Simulation summary

Ti3CN2 (P-3m1) by DFT (PBE) (remark: doubtful: it includes the strain energy of another functional's geometry) -> formation energy per atom -1.5 eV atom⁻¹
(001) monoclinic titanium orthosilicate surface (P2/c), 4.5 Å thin film by DFT (PBEsol) -> average nearest-neighbor distance ⟨d_NN⟩ 1.762 Å, film thickness t from the outermost nuclear positions 3.187 Å, minimum distance between any two atoms 1.657 Å
SnSi3C4 (P-43m) by DFT (PBEsol) -> mean high-frequency relative permittivity 8.017, n_∞ (orientational average) 2.831, refractive index difference n_e − n_o 0.000
rhombohedral Pt1 Rh1 (R-3m) by DFT (PBE) -> D(E) averaged from about 0.2 eV below to about 0.2 eV above E_F 1.683 states/eV per atom, average electron speed at the Fermi level 4.303 10⁵ m/s
(110) cubic Ta1 Ti1 surface (Pm-3m), 4.6 Å thin film by DFT (PBE) -> workfunction 4.2 eV
hexagonal Al5 Ba5 Pb1 (P-6m2), Al-site Ga (Ga_Al) (3-fold site), 1 of 15 replaced by DFT (r2SCAN) (remark: doubtful: the k-mesh, or the interpolation on it, may be too coarse) -> lattice parameter a 6.093 Å, length of lattice vector c 11.17 Å
δ-AuSn (P6_3/mmc), Au-site Cu (Cu_Au), Cu doping level: 12.5% by DFT (PBE) -> D(E) averaged from about 0.4 eV below to about 0.4 eV above E_F 0.374 states/eV per atom
YAg3AuIn (R3m) by DFT-LDA -> V/N 19 A^3/atom
orthorhombic O8 Ta3 V1 (C222) by DFT (PBE) (remark: doubtful) -> V/N 12 A^3/atom
silicon, substitutional Sb dopant (Sb_Si), Sb doping level: 6.25% by DFT (r2SCAN) -> lattice parameter a 5.495 Å, average distance from the dopant site to its 4 nearest neighbors 2.552 Å, relative variation of the volume per atom 3.054 %
trigonal Al1 C1 Hf1 Nb1 (P-3m1) by PET-OMAD-S (machine-learned potential) -> formation energy per atom -0.6 eV atom⁻¹
(110) thortveitite-type lutetium pyrosilicate surface, 10.6 Å thin film by revPBE (remark: doubtful: it includes the strain energy of another functional's geometry) -> γ_surf 0.9 J/m2
1T-hafnium diselenide, 2D form, 1 ML by DFT-LDA -> computed energy band gap 0.4 eV; vs experiment: bulk HfSe2 (P-3m1): band gap 1.1 eV
hexagonal tungsten disulfide (P6_3/mmc), 2D form, 1 ML by hybrid DFT (HSE06) -> valence band maximum below the vacuum level 6.1 eV; vs experiment: WS2 (R3m): ionisation energy 5.74 eV (film, 1 layer)
tetragonal As1 In1 Ni6 (P4/mmm) by DFT-LDA -> D(E) averaged from about 0.4 eV below to about 0.4 eV above E_F 0.780 states/eV per atom
(110) tetragonal In2 N5 Sc3 surface (I4/mmm), 4.5 Å thin film by vdW-DF-C09 -> valence band maximum below the vacuum level 4.0 eV
hexagonal Cr1 Se4 W1 (P-6m2), Se-site Bi (Bi_Se) (next to 3 W), 1 of 16 replaced by DFT (PBE) (remark: doubtful: the moment doesn't fit the electron count, so bands are partly filled on this k-mesh) -> cell spin magnetic moment 0.694 μB, maximum site-projected spin moment 0.180 μB
tetragonal Al1 Cu1 Ge2 P4 (I-4), Al-site Si (Si_Al), 1 of 4 replaced by DFT (PBE) -> ΔE_sub 1.3 eV
hexagonal Ge1 Si1 (P6_3mc), neutral Si vacancy (V_Si) (site 1 of 2), 32-atom cell, Ge-rich growth conditions by MACE-MPA-0 (machine-learned potential) -> defect formation energy 2.0 eV
(11-20) rhombohedral As1 P1 surface (R3m), 9.1 Å thin film by DFT (PBEsol) -> average nearest-neighbor distance ⟨d_NN⟩ 2.304 Å, film thickness t from the outermost nuclear positions 7.105 Å, minimum distance between any two atoms 2.238 Å
hexagonal Cd1 S2 Zn1 (P6_3mc) by DFT (PBE) -> formation energy per atom -0.7 eV atom⁻¹
(11-20) trigonal Ba1 H1 Si1 Tl1 surface (P3m1), 9.0 Å thin film by DFT-LDA -> valence band maximum below the vacuum level 3.9 eV
(11-20) trigonal Ge3 Si1 surface (P3m1), 11.9 Å film with H-terminated surfaces by DFT (PBEsol) -> valence band maximum below the vacuum level 4.4 eV
monoclinic Al3 As2 Ga1 P1 Sb1 (Pm) by PET-OMAD-S (machine-learned potential) -> formation energy per atom -0.3 eV atom⁻¹